ZrVC2 in P4/mmm
functional: SevenNet-l3i5 (machine-learned potential)
remark: without LO-TO splitting
top optical phonon: 619 cm-1

Ta3V3GaGe in R3
functional: PET-MAD-S 1.6 (machine-learned potential)
bulk modulus: 164 GPa

MnOF in Pnma, -0.5% biaxial strain in the (100) plane
functional: rev-vdW-DF2
calculated band gap: 0.00 eV

Cd3HgO4 in Pm-3m
functional: MACE-MPA-0 (machine-learned potential)
volume: 14.0 Å³/atom

lithium indium telluride in P-4m2
functional: PBE
bulk modulus: 25 GPa

ZrSiO4 in Imm2
functional: SevenNet-0+D3(BJ) (machine-learned potential)
energy of formation: -2.94 eV/atom
measured: ZrSiO4 (phase not stated): formation enthalpy -484 kcal/mol, or -3.5 eV/atom (298 K)

Ge2SeTe in P4/mmm
functional: PBEsol
remark: without LO-TO splitting
top optical phonon: 103 cm-1

AlPbO2 in P63/mmc
functional: MACE-MPA-0 (machine-learned potential)
shear modulus (Hill average): 32.12 GPa
Young's modulus (Hill average): 81.18 GPa
elastic constant C11: 76.66 GPa
elastic constant C12: 26.73 GPa
elastic constant C13: 44.42 GPa
elastic constant C33: 183.4 GPa

TiSn2PtS8 in P2/m, ε_[100] = -0.75%, uniaxial
functional: LDA
density of states within about 0.4 eV of the Fermi level: 0.190 states/eV per atom

BaAg2Se2 in I4/mmm
functional: PBE+D4
remark: without LO-TO splitting
top optical phonon: 165 cm-1

Ce3TaO6Cl3 in P63/m, (0001) plane strained biaxially by +1.6%
functional: PET-OMat-S (machine-learned potential)
energy relative to the unstrained cell: 3.538 meV/atom
mean in-plane stress, positive in tension: 1.976 GPa

PbHgS2 in R-3m
functional: PET-OMAD-S (machine-learned potential)
remark: without LO-TO splitting
top optical phonon: 226 cm-1

1T-hafnium diselenide in P-3m1, (0001) biaxial strain, ε_∥ = +3%, ε_⊥ = 0
functional: PBE+rVV10L
lowest optical phonon at the zone centre (negative if imaginary): 88.49 cm⁻¹

WNb3 in P4/mmm
functional: PW91
volume: 17.7 Å³/atom

BaSrHfTiO6 in F-43m
functional: PBE
mean electron mass: 0.63 m_e

Mg3GeO4 in Cm
functional: LDA
remark: doubtful: it includes the strain energy of another functional's geometry
energy of formation: -2.32 eV/atom

antifluorite Mg2Sn in Fm-3m
functional: PBE
density of states within about 0.2 eV of the Fermi level: 0.080 states/eV per atom

LiCuPbN2 in P-4m2, pressure: 4 GPa
functional: LDA
volume: 12.1 Å³/atom

NiSi in P63/mmc, started as NiAs type
functional: PBE
energy of formation: -0.40 eV/atom
measured: NiSi (Pnma): formation enthalpy -20.5 kcal/mol, or -0.444 eV/atom (298 K, listed as formation energy)

YLuAl2O6 in P-3m1, (0001) plane strained biaxially by -1.6%
functional: PBE
strain normal to the (0001) plane: 1.682 %

LiTiO2 in R-3m
functional: PBEsol
density: 3.305 g/cm³
mean distance to the nearest neighbour: 1.830 Å
lattice constant a: 2.959 Å
lattice constant c: 17.25 Å
mean distance from the Li site to its 2 nearest neighbours: 1.760 Å
measured: LiTiO2 (Fm-3m): density 3.8 g/cm³ (powder, cubic, disordered Li and Ti)

Sb8Se3Te in P3m1, -1.2% biaxial strain in the (0001) plane
functional: PBE
volume: 29.6 Å³/atom

Li2VF5 in C2/c
functional: PBE+U
lattice constant a: 10.22 Å
lattice constant b: 5.117 Å
lattice constant c: 7.271 Å
β of the conventional cell: 111.0 °

CoCu2Al2 in R3m, +2% biaxial strain in the (0001) plane, other dimensions held
functional: PBE
density of states within about 0.2 eV of the Fermi level: 0.678 states/eV per atom
spin polarisation near the Fermi level: -35.94 %
largest spin moment on one atom: 1.089 μB
energy relative to the unstrained cell: 8.041 meV/atom
mean in-plane stress, positive in tension: 4.792 GPa

InAlN2 in R-3m
functional: PBEsol
density: 6.763 g/cm³
mean distance to the nearest neighbour: 2.155 Å
lattice constant a: 3.075 Å
lattice constant c: 30.55 Å
mean distance from the In site to its 6 nearest neighbours: 2.273 Å

BaSrTi2O6 in R3m
functional: r²SCAN+D3(BJ)-ATM
calculated smallest direct gap: 2.582 eV
measured: BaSrTi2O6 (alloy, Pm-3m): smallest direct gap 3.96 eV (film, optical transmittance)

HfRu2N3 in P-3m1
functional: PBE+rVV10L
density of states within about 0.2 eV of the Fermi level: 0.640 states/eV per atom

potassium triselenide in Cmc21, (010) plane strained biaxially by -3%
functional: PBE
hole mass (harmonic mean over directions): 1.348 m_e
energy relative to the unstrained cell: 6.645 meV/atom
mean in-plane stress, positive in tension: -1.036 GPa

RuNbN2 in P4/mmm
functional: PET-MAD-S 1.6 (machine-learned potential)
lowest optical phonon at the zone centre (negative if imaginary): -218.3 cm⁻¹

hcp ruthenium, pressure: 8 GPa
functional: PBEsol
density of states within about 0.2 eV of the Fermi level: 0.769 states/eV per atom

W2SeTe3 in P3m1
functional: r2SCAN
remark: doubtful: it includes the strain energy of another functional's geometry
energy of formation: -0.16 eV/atom

NiAg in R-3m
functional: LDA
energy of formation: 0.31 eV/atom